crystal  space group  functional  remark  result  experiment
C4H14N2O10Te2V2  P-1  r2SCAN+U+rVV10  -  volume per atom 9.7 Å3/atom  volume = 10.01 Å³/atom (100 K, diffraction)
Ti5Mn4Sn  P4/mmm, #123  r2SCAN  -  net spin moment 0.00 Bohr magnetons per atom  -
AgCdBr4  P2/m, #10  r2SCAN+rVV10  -  volume per atom 28.0 Å3/atom  -
ZrMoP  Pnma, #62  r2SCAN  -  volume per atom 16.1 Å3/atom  -
Ba2SrAs4  Fdd2  r2SCAN+rVV10  -  electron effective mass along [001] 0.41 m_0; me*[010] 0.48 m_0; electron effective mass me* along the a direction 0.77 m_0  -
Ba3Cu3Si2  R-3m, #166  r2SCAN  -  Ba 5p PDOS per atom integrated over occupied states 6.0; barycentre of the filled part of the Ba 5p band referenced to the Fermi energy -14.34 eV; Cu 3d PDOS per atom integrated over occupied states 9.8; barycentre of the filled part of the Cu 3d band referenced to the Fermi energy -3.19 eV; Si 3p PDOS per atom integrated over occupied states 4.0; barycentre of the filled part of the Si 3p band referenced to the Fermi energy -2.35 eV  -
Ta2Co2GaSb  I-42d, #122  r2SCAN + spin-orbit coupling  -  valence-band spin splitting Δv 0.00 meV; valence-band spin-splitting constant 0.13 eV Å; CB spin splitting 0.00 meV  -
Mg8PdAu2  C2/m, #12  r2SCAN  -  spectral position of the reflectivity minimum 700 nm; reflectance at the dip 72 %  -
Fe5Sn7  I4mm, #107  r2SCAN  -  ⟨q_Bader⟩(Fe) 0.01 e; ⟨q_Bader⟩(Sn) -0.01 e  -
CaSc2Zr3N6  C2/m, #12  r2SCAN  -  optical dielectric constant (real part, 633 nm) 0.02; imaginary part of the dielectric constant at a wavelength of 633 nm 0.76  -
CdNi2AsO6  P1  r2SCAN+U  -  me* (2° from [100]) 3.7 m_0; electron effective mass me* at 3° from c 9.6 m_0  -
Zr2NiAs  P2_1/m, #11  r2SCAN  metallic, and in good metals electrons carry most of the heat  electronic part of the thermal conductivity at 300 K derived from the electrical resistivity via the W–F law 15 W/m-K; bulk modulus divided by modulus of rigidity 1.84; longitudinal speed of sound 5.92 km/s; S-wave velocity VS 3.32 km/s; vm 3.69 km/s; TD 423 K; lower limit of lattice thermal conductivity 1.0 W/m-K  -